First-principles data

Compound, Space group, Case, Theory, Magnetic moment [μB per atom], experiment
MnRhAs, P-62m, ++− spin pattern, PBEsol+SOC, 0.33, -
Li3UO4, I4/mmm, -, TM, 0.12, -
HfPd2Co, P4/mmm, -, PBEsol, 0.18, -
UBiTe, P4/nmm, +1% biaxial strain in the (001) plane, HSE06, 0.94, "unstrained UBiTe (P4/nmm): saturation moment per atom = 0.7333 μB (single crystal, along c, 2 K, VSM magnetisation against field)"
FeHfF6, R-3, -, r2SCAN, 0.50, -
TiVSn2S8, P2/m, -, r²SCAN+D3(BJ), 0.08, -
terbium monotelluride, Fm-3m, "(110) biaxial strain, ε_∥ = +2%, ε_⊥ = 0", HSE06, 3.12, -
VMnAl2, P4/mmm, ε_biax = -1.5% in the (001) plane, OFR2, 0.70, -